DFT results

crystal, symmetry, system, method, result, experimental value
MnCo2Al4, R-3m, -, LDA, net magnetization 0.42 μB per atom, -
V8CrMo3, C2/m, +0.5% biaxial strain in the (100) plane, r2SCAN, maximum distance from V to its first-shell neighbors 3.081 angstrom; out-of-plane strain normal to (100) -0.508 %, -
Br, "Cmce, #64", -, r2SCAN+rVV10, calculated band gap Eg 1.61 eV, -
C₄HN₅, "P2₁/c, #14", +0.8% biaxial strain in the (010) plane, HSE06+D3(BJ), calculated band gap Eg 5.20 eV, -
VGeO4, Pmmn, -, PBEsol, bulk modulus B0 238 GPa, -
NbS, "P6̄m2, #187", "+2.25% biaxial strain in the (0001) plane, other dimensions held", optB88-vdW, average DOS within approximately ±0.2 eV of the Fermi level 0.705 states/eV per atom; average band velocity magnitude at EF 5.054 10⁵ m/s; E_strain 18.54 meV atom⁻¹; mean in-plane normal stress in the tension-positive convention 7.607 GPa, -
Sn₂Sr₃O₇, "Cmcm, #63", -, SevenNet-0 (machine-learned potential), cell volume per atom 14.7 Å^3/atom, volume = 14.12 Å³/atom (diffraction)
Au3Hg4, I4/mmm, -, PET-OMat-S (machine-learned potential), cell volume per atom 21.7 Å^3/atom, -